Calculated properties

Calculations on Al3Zr2 (Cmcm) with PET-MAD-S 1.6 (machine-learned potential) yield an atomic volume of 18.7 Å³/atom.
With r2SCAN, we obtain for GaPdBa (P21/c) an atomic volume of 27.4 Å³/atom.
Calculations on PtGa (Pm-3m) with mBEEF yield an atomic volume of 14.5 Å³/atom.
With PBEsol, we obtain for chalcopyrite ZnSiAs2 (I-42d) (-1.2% biaxial strain in the (110) plane) an atomic volume of 21.0 Å³/atom.
Calculations on Pb5Au2 (R-3m) with PBEsol yield an atomic volume of 28.4 Å³/atom.
Calculations on GaCo4Sc5 (P4/mmm) with PET-OMat-S (machine-learned potential) yield an atomic volume of 16.0 Å³/atom.
Calculations on ScGe3O6H3 (R3m) with MACE-MPA-0 (machine-learned potential) yield an atomic volume of 14.1 Å³/atom.
With HSE06, we obtain for Cu2BaO2 (I41/amd) (-3% biaxial strain in the (110) plane) an atomic volume of 16.4 Å³/atom. Experimentally, unstrained Cu2BaO2 (I41/amd) has a volume of 16.48 Å³/atom (diffraction).
Calculations on ordered MgSe0.5Te0.5 (Cm) (Cm order) with HSE06 yield an atomic volume of 29.8 Å³/atom.
Calculations on SnBaS3 (Pm-3m) (at 12 GPa) with vdW-DF-cx yield an atomic volume of 22.7 Å³/atom.
With PBEsol, we obtain for MgLi2I4 (Cmmm) an atomic volume of 29.5 Å³/atom.
With rev-vdW-DF2, we obtain for silicon disulfide (I4/mcm) an atomic volume of 26.1 Å³/atom. Experimentally, SiS2 (I-42d) has a volume of 21.34 Å³/atom (diffraction).